Simulation summary

We ran PET-OMAD-S (machine-learned potential) on orthorhombic NiGe and found that its atomic volume is 13.1 A^3/atom. In experiments on it, the volume is 13.40 Å³/atom (diffraction). We ran PBE on MgSc<sub>2</sub>Si<sub>2</sub>O<sub>8</sub> (#165) and found that its atomic volume is 13.3 A^3/atom. We ran PBEsol on AgAlO<sub>2</sub> (#33) (-1.2% biaxial strain in the (010) plane) and found that its atomic volume is 12.4 A^3/atom. Measurements on unstrained AgAlO2 (Pna21) find a volume of 12.73 Å³/atom (diffraction). When zinc-blende TaN (#216) is calculated with PW91, the atomic volume is 13.5 A^3/atom. When TaN (P6/mmm) is measured, the volume is 11.31 Å³/atom (diffraction).